Computed values

With DFT-PBEsol, we obtain for cubic TiMoRu2 in Fm-3m, #225 a calculated density of 10.01 g/cm³, an energy relative to the most stable decomposition products of 233 meV atom⁻¹ and a DOS at the Fermi level of 1.60 per eV per atom.
Calculations on monoclinic Sb8O8BrCl3F4 in Pm, #6 with Meep, on r²SCAN+rVV10 with the gap of HSE06 yield a wire grid polarizer contrast ratio at 193 nm of 31.6 dB and a pass-axis transmittance of the wire grid at 193 nm of 31 %.
Calculations on tetragonal CuTeCl5 in P4/n, #85 with r²SCAN's bands fitted to HSE06's (with spin-orbit coupling) yield a HSE06+SOC band gap of the bands used of 1.31 eV.
Calculations on tetragonal GaBi (gallium bismide) in P4/nmm, #129 with r²SCAN+rVV10 yield a cell volume per atom of 27.7 A^3/atom.
With DFT-HSE06, we obtain for monoclinic VTeCl3OF4 in Cm, #8 a theoretical E_g^dir of 4.03 eV and a theoretical fundamental gap including spin–orbit effects of 4.02 eV.
With DFT-HSE06, we obtain for Cs2CaSnCl6 in P4 a theoretical band gap of 3.34 eV.
Calculations on monoclinic WSe2 (tungsten(IV) selenide) in C2/m, #12 with r²SCAN+rVV10 yield a shear modulus of 28 GPa and a Young's modulus E of 71 GPa. As measured, WSe2 (P63/mmc) has a Young's modulus of 258.6 GPa (monolayer).
With DFT (LDA), we obtain for hexagonal ScNiIn in P-62m, #189 an E_f of -0.55 eV/atom.
With DFT-HSE06, we obtain for hexagonal AlZrO2N in P63/mmc, #194 a magnetic moment per atom of 0.00 μ_B/atom.
Calculations on a (100)-oriented cubic caesium lithium molybdate surface with DFT-r2SCAN yield a surface energy γ of 0.36 J/m^2.
With DFT-r2SCAN, we obtain for pyrite-type SiN2 a calculated density of 4.26 g/cm³, an energy relative to the most stable decomposition products of 375 meV atom⁻¹ and an E_coh of 5.37 eV/atom.
With DFT-HSE06, we obtain for tetragonal Mg16Cr3S19 in I4/mmm, #139 a theoretical band gap of 0.00 eV.
With DFT-HSE06, we obtain for tetragonal BeAl2Se4 in P-42m, #111 a theoretical band gap of 3.28 eV.
With DFT-r2SCAN, we obtain for rhombohedral Cu3Zn5Al3 in R3m, #160 a square root of the Fermi-surface average of v_F² of 8.93 10⁵ m/s, an a-axis plasma energy ħω_p of 5.91 eV, a plasma energy along the b direction of 5.91 eV and an ω_p,c of 5.21 eV.
Calculations on a (001)-oriented tetragonal Mo2O surface in I41/amd, #141 with DFT-r2SCAN yield a surface energy γ of 2.24 J/m^2.
Calculations on a (130)-oriented monoclinic Cs2LuGaO4 surface in Cc, #9 with DFT-r2SCAN yield a surface energy γ of 0.56 J/m^2.
Calculations on trigonal Co7Si6O12Cl14 in P3, #143 with r²SCAN+U+rVV10 yield a magnetic moment per atom of 0.00 μ_B/atom.
With DFT-r2SCAN, we obtain for Mg3Al2Si3O12 in Ia-3d a pressure derivative of the average refractive index (dn/dP) of -0.18 10⁻³ per GPa, a maximum stress-optic constant C of 1.71 per TPa, a maximum acousto-optical figure of merit n⁶p²/(ρv³) for longitudinal sound waves of 0.09 10⁻¹⁵ s³/kg and a max. Brillouin FOM (n⁷p²/ρv) of 1.3 10⁻⁹ m² s/kg.
Calculations on orthorhombic RuBe3 in Pmmn, #59 with DFT-r2SCAN yield a cell volume per atom of 9.2 A^3/atom.
Calculations on cubic Sr4Al7Ge16 in P-43n, #218 with DFT-r2SCAN yield a K_0 of 64 GPa.
With DFT-PBEsol, we obtain for hexagonal ZrN (zirconium(III) nitride) in P63/mmc, #194 a cell volume per atom of 11.8 A^3/atom. In experiments on ZrN (Fm-3m), the volume is 11.99 Å³/atom (diffraction).
Calculations on a (21-30)-oriented NiAs-type IrSb surface with DFT-PBEsol yield a surface energy γ of 1.22 J/m^2.
With DFT-r2SCAN, we obtain for Rb2Si2O5 in P-43m an E_f of -2.66 eV/atom. Measurements on Rb2Si2O5 (phase not stated) find a formation enthalpy of -587.5 kcal/mol (298 K).
Calculations on tetragonal ordered LiGa1.5Al0.5AsTe2 in P-4m2, #115 with ensemble Monte Carlo (on r²SCAN's valleys corrected by HSE06) yield a drift velocity of electrons in an electric field of 100 kV/cm of 0.96 10⁷ cm/s.
Calculations on monoclinic Pd3SnO8 in P21/c, #14 (temperature: 900, carriers: electrons, doping: 19) with AMSET, without screening, in r²SCAN with spin-orbit coupling yield an n-type Seebeck coefficient S (10¹⁹ cm⁻³, 900 K, AMSET) of -641 μV/K.
With DFT-HSE06, we obtain for HfZr2O3 in P-62m (temperature: 300) a proportion of heat-carrying phonon scattering due to 4-phonon interactions at 300 K (Peierls-Boltzmann equation, HSE06 hybrid functional) of 2.0 % and a MFP below which phonons contribute 50% of κ_lat at 300 K (HSE06, BTE) of 88.5 nm.
With r²SCAN+U, we obtain for infinite-layer SrFeO2 in P4/mmm a theoretical E_g^dir of 1.82 eV and a theoretical fundamental gap including spin–orbit effects of 1.12 eV.
Calculations on Ru2ZnIn4Sn in P42/m (temperature: 600, bands: hse06, carriers: holes, doping: 19) with r²SCAN's bands fitted to HSE06's (with spin-orbit coupling) yield a HSE06+SOC band gap of the bands used of 0.50 eV.
With Boltzmann equation in PET-MAD, on a structure that the potential relaxed and DFT didn't, we obtain for cubic ordered In0.25Ga0.75N in P-43m, #215 (temperature: 300) an average phonon thermal conductivity at 300 K from Boltzmann transport with an ML potential of 92.74 W/(m·K), a maximum directional lattice thermal conductivity κ_lat at T = 300 K (BTE with MLIP force constants) of 92.74 W/(m·K), a smallest eigenvalue of κ_lat (ML potential, phonon BTE, T = 300 K) of 92.74 W/(m·K), a highest-to-lowest directional ratio of lattice thermal conductivity κ_l at 300 K obtained by solving the BTE with a machine learning potential (MLP) of 1.00, a Tr(κ_L)/3 of the isotope-pure crystal at 300 K from the phonon Boltzmann equation with an ML interatomic potential of 104.89 W/(m·K) and an avg. phonon linewidth/frequency (300 K, BTE, ML potential) of 0.20 %. Measurements on In0.25Ga0.75N (alloy, P63mc) find a thermal conductivity of 2.8 W/(m K) (film, 608 nm, 295 K, time-domain thermoreflectance).
With DFT-r2SCAN, we obtain for a (110)-oriented wurtzite-stannite copper zinc tin sulphide surface a surface energy γ of 0.34 J/m^2.
Calculations on ZnMnF6 in R-3 (temperature: 300) with Boltzmann equation in PET-OMat, on a structure that the potential relaxed and DFT didn't yield a relative coherence contribution to the lattice thermal conductivity at 300 K (BTE, machine-learned potential) of 6.87 %, a four-phonon scattering fraction for heat-carrying phonons at 300 K (BTE, MLIP) of 12.8 %, a κ-weighted median phonon MFP (MLIP, BTE, 300 K) of 18.2 nm, a MLIP lattice thermal conductivity in the a direction at 300 K from the phonon BTE of 3.56 W/(m·K), a MLIP-BTE κ_l ∥ b at 300 K of 3.56 W/(m·K) and a c-axis lattice thermal conductivity at 300 K from the Boltzmann transport equation with a machine-learned potential of 4.99 W/(m·K).
Calculations on triclinic RhTa5O10F8 in P-1, #2 with r²SCAN+rVV10 yield a magnetic moment per atom of 0.00 μ_B/atom.